Simulation summary

SnRbCl3 (Amm2); PBEsol; mean atomic volume 33.5 Å³/atom
Ca4Cu8SiGeAs6 (I-42m); r²SCAN; mean atomic volume 17.3 Å³/atom
Hf5Rh4Zn (P4/mmm); PBEsol; mean atomic volume 17.0 Å³/atom
Ti4Pb2O9Cl2 (C2/m); PBEsol; mean atomic volume 14.5 Å³/atom
GaZnMn2 (Fm-3m); PET-OMat-S (machine-learned potential); mean atomic volume 13.4 Å³/atom
In2Bi2Te3S3 (Pm); SCAN+rVV10; mean atomic volume 28.7 Å³/atom
Ga2IrO6 (Pnnm); r²SCAN; mean atomic volume 10.7 Å³/atom
GaCsBr4 (Pnma); r²SCAN; mean atomic volume 39.0 Å³/atom
ordered Zr0.5Ti0.5N (I41/amd); PET-OMAD-S (machine-learned potential); mean atomic volume 10.6 Å³/atom
Zn2HgCdTe3Se (Pm); PBEsol; mean atomic volume 29.6 Å³/atom
Ga4PSb3 (P-43m); PBEsol+D3(BJ); mean atomic volume 25.6 Å³/atom
MnSeO4 (Cmcm); PBEsol; mean atomic volume 13.0 Å³/atom [measured: MnSeO4 (Pnma): volume = 13.39 Å³/atom (diffraction)]
TaNb7N8 (P-6m2); r²SCAN; mean atomic volume 10.6 Å³/atom
PtSSe (Cm); HSE06+D3; mean atomic volume 19.7 Å³/atom
Li2B2Se3S (C2); r²SCAN; mean atomic volume 17.0 Å³/atom
PtPdS4 (Fdd2); PBEsol; mean atomic volume 17.2 Å³/atom
Au6Pd (P4/mmm); SevenNet-l3i5 (machine-learned potential); mean atomic volume 19.2 Å³/atom
WVB2 (Amm2); PET-OMAD-S (machine-learned potential); mean atomic volume 9.6 Å³/atom
ZnCu2SiTe2Se2 (P1); PBEsol; mean atomic volume 23.3 Å³/atom
Au2WTa5 (P-4m2); PET-OMAD-S (machine-learned potential); mean atomic volume 17.1 Å³/atom
Sr2PdNiAs4 (Amm2); r²SCAN; mean atomic volume 21.1 Å³/atom
MgZn2Al3Sb3Te3 (Cm); SCAN+rVV10; mean atomic volume 29.4 Å³/atom
Pd4Co2Fe2As3P (Fmm2); HSE06; mean atomic volume 13.2 Å³/atom
Al3AuY3Si2 (P-62m); SevenNet-l3i5 (machine-learned potential); mean atomic volume 19.9 Å³/atom
Sn2Rh2YMg (C2/m); r²SCAN; mean atomic volume 20.1 Å³/atom
In3GaP3As (Pm); r²SCAN; mean atomic volume 25.0 Å³/atom
NiMn3Ta2 (P63/mmc); HSEsol; mean atomic volume 12.4 Å³/atom
Zn4CdS2Te3 (Cm); Stillinger-Weber (force field); mean atomic volume 25.8 Å³/atom
V (Im-3m); PET-OMat-S (machine-learned potential); mean atomic volume 13.4 Å³/atom [measured: volume = 13.82 Å³/atom (diffraction)]
AgCo4Nb (F-43m); LDA; mean atomic volume 11.8 Å³/atom
Sc3MgO (Pm-3m); PBEsol; mean atomic volume 17.5 Å³/atom
Cu3Ir (R-3m); MACE-MPA-0 (machine-learned potential); mean atomic volume 12.8 Å³/atom